Computed values

Calculations on Dy₇Fe₄Sn₁₃ (space group No. 83) with PBE yield a formation energy of -0.42 eV/atom.
Calculations on BaPb₂Bi₂ (space group No. 164) with PBE yield a calculated band gap of 0.00 eV.
Calculations on CrMoO₆ (space group No. 6) with r2SCAN (remark: doubtful) yield a hole mass (harmonic mean over directions) of 1.734 m_e.
Calculations on rhombohedral B₄C with LDA yield a lattice constant a of 5.573 Å, a lattice constant c of 11.96 Å, a density of 2.567 g/cm³ and a mean distance to the nearest neighbour of 1.601 Å. Experimentally, B4C (R-3m) has a = 5.6, c = 12.12 Å and a density of 2.52 g/cm³ (rhombohedral).
With PBE, we obtain for a two-dimensional structure of Al₂SeS an ionization potential of 6.03 eV.
Calculations on Ti₂PdZn (space group No. 123) (-3% isotropic strain within the (001) plane) with r2SCAN yield a density of states within about 0.2 eV of the Fermi level of 1.043 states/eV per atom and a mean Fermi velocity of 2.479 10⁵ m/s.
With PBEsol, we obtain for Al₃P₂As (space group No. 156) a lowest optical phonon at the zone centre (negative if imaginary) of 74.99 cm⁻¹ and a mean electronic relative permittivity of 8.678.
Calculations on Sc2Pt8GaSb (space group R3m) with r²SCAN+rVV10 yield a density of states within about 0.4 eV of the Fermi level of 0.419 states/eV per atom.
With r2SCAN, we obtain for HfRuB (space group No. 189) (remark: doubtful: it includes the strain energy of another functional's geometry) a formation energy of -0.80 eV/atom.
With PBE, we obtain for TaTi₂VO₈ (space group No. 8) (remark: doubtful: it includes the strain energy of another functional's geometry) a formation energy of -2.86 eV/atom.
With r²SCAN+rVV10, we obtain for ZnCdGeSiO₆ (space group No. 146) (remark: doubtful) a hole mass (harmonic mean over directions) of 2.317 m_e.
Calculations on WS₂ (space group No. 194) (at the lattice parameters of WSe₂) with r²SCAN+rVV10 (remark: without LO-TO splitting) yield a highest zone-center phonon of 414 cm-1. Measurements on unstrained WS2 (P63/mmc) find a highest zone-centre phonon of 438.3 cm⁻¹ (powder, 300 K, infrared reflectance).
Calculations on YSc₂InN₄ (space group No. 119) with GW (G0W0@PBE) yield a calculated smallest direct gap of 1.554 eV.
Calculations on HfZr3C2N2 (space group Cm) (+1.5% biaxial strain in the (100) plane) with WC yield a calculated band gap of 0.00 eV.
Calculations on a two-dimensional structure of Sn₃ICl₅ with PBEsol yield a mean distance to the nearest neighbour of 2.869 Å, a height between the outermost atoms of 3.434 Å, a lattice constant a of 7.338 Å and a mean distance from the Sn site to its 6 nearest neighbours of 2.899 Å.
With SevenNet-0 (machine-learned potential), we obtain for rutile NbO2 (space group P42/mnm) a shear modulus (Hill average) of 68.50 GPa, a Young's modulus (Hill average) of 186.3 GPa, an elastic constant C11 of 294.9 GPa, an elastic constant C12 of 246.2 GPa, an elastic constant C13 of 162.4 GPa and an elastic constant C33 of 281.9 GPa. Measurements on NbO2 (tetragonal, I41/a) find a shear modulus of 97.7 GPa (298 K, Hill average from single-crystal constants, ultrasonic pulse).